Computed values

compound; space group; case; theory; ionization potential [eV]; observed
scandium orthoaluminate (11-20); R3c; 10.1 Å film; PBEsol; 6.68; -
2H-tungsten(IV) telluride; P63/mmc; two-dimensional crystal, 1 layer; revTPSS; 4.76; -
Ge2Al2Se5; P-3m1; two-dimensional crystal, 2 layers; rVV10; 5.32; -
Bi4Sb2Te6S3; -; sheet; vdW-DF-C09; 5.42; -
HfZrS2Se2; P2/m; two-dimensional crystal, 1 layer; PBE+D3(BJ); 5.76; -
ruthenium ditelluride (001); Pa-3; 12.9 Å film; PBE; 4.84; -
SiGe (100); C2/m; 12.8 Å film, hydrogen-capped; AM05; 4.40; -
Hf2S2TeSe; -; two-dimensional crystal; r2SCAN; 5.22; -
β-indium(II) selenide; -; two-dimensional crystal, 3 layers; PBE+D3(BJ); 5.53; -
AlGa5As6 (010); Cm; 18.3 Å film; r2SCAN; 5.27; -
Zn3SSe2 (100); Cmc21; 5.9 Å film; PBE+D3(BJ); 6.08; -
trimagnesium diphosphide (11-20); P-3m1; 10.3 Å film; HSEsol; 4.79; -
2H-stannic sulfide; -; two-dimensional crystal, 4 layers; HSEsol; 7.26; SnS2 (P-3m1): ionisation energy = 6.44 eV (single crystal, 300 K, slight surface contamination, possible band bending, XPS)
β-gallium monosulfide; -; two-dimensional crystal, 4 layers; HSE06@PBE; 6.19; GaS (P63/mmc): ionisation energy = 6.5 eV (ultraviolet photoemission in ultrahigh vacuum)
sodium lanthanum oxide (11-20); R-3m; 5.5 Å film; PBEsol; 3.38; -
In2GaSb2As (010); Cm; 9.0 Å film; r2SCAN+D4; 4.94; -
SnGe2O6 (001); C2/c; 7.9 Å film; LDA; 7.45; -
zinc-blende tin monocarbide (110); F-43m; 9.0 Å film, hydrogen-capped; PBE; 4.54; -
ScAgP2S6; P-31c; sheet, 2 layers; HSE06; 6.80; -
tetradymite-type Sb2SeTe2; -; two-dimensional crystal, 2 layers; revPBE+D3; 4.70; -
thortveitite-type copper(II) diphosphate (110); -; 10.4 Å film; PBE; 6.61; -
RbBa2PCl2 (11-20); P-6m2; 6.7 Å film; PBE0@PBE; 3.17; -
zinc-blende gallium mononitride (110); F-43m; 8.0 Å film; r2SCAN; 5.96; "GaN (P63mc): ionisation energy = 7.5 eV (p-type; sum of electron affinity and band gap)"
GeSiO4 (110); C2221; 5.1 Å film; vdW-DF-cx; 8.47; -